Computed values

compound; symmetry; system; observed; functional; remark; top optical phonon [cm-1]
Li2AlBSe4; I-4; -; -; DFT-PBEsol; without LO-TO splitting; 569
Co3CuInSb; P3m1; -; -; SevenNet-l3i5 (machine-learned potential); without LO-TO splitting; 216
Nb3WTi2C6; C2/m; -; -; SevenNet-0 (machine-learned potential); without LO-TO splitting; 649
Zr4CoPt3Ge4; Pm; -; -; PET-OMat-S (machine-learned potential); without LO-TO splitting; 257
SrCdF4; I41/a; -; -; SevenNet-l3i5 (machine-learned potential); without LO-TO splitting; 374
Cs5AuO2Te; P4/mmm; -; -; DFT-PBEsol; without LO-TO splitting; 575
Li2TlAsS4; I-42m; -; -; PET-OMat-S (machine-learned potential); without LO-TO splitting; 383
beta-InSe; P63/mmc; +2% biaxial strain in the (0001) plane; unstrained InSe (P63/mmc): highest zone-centre phonon = 226.7 cm⁻¹ (single crystal, Raman); r2SCAN+D3(BJ); without LO-TO splitting; 221
CaCu2Al; P63/mmc; -; -; PET-OMAD-S (machine-learned potential); without LO-TO splitting; 337
LiLa2TaO6; P21/c; -; -; r2SCAN+D3(BJ)-ATM; without LO-TO splitting; 743
Ag2AuAl; P4/mmm; -; -; PET-OMAD-S (machine-learned potential); without LO-TO splitting; 249
Rb4NiO4; C2/m; -; -; PET-OMat-S (machine-learned potential); without LO-TO splitting; 563
Ba2PtAl; R3m; -; -; MACE-MPA-0 (machine-learned potential); without LO-TO splitting; 240
Pb2Sn2SSe3; P4mm; -; -; BEEF-vdW; without LO-TO splitting; 192
TaWS4; P-6m2; -; -; rev-vdW-DF2; without LO-TO splitting; 414
Tl2O; -; 2D form; -; WC; without LO-TO splitting; 395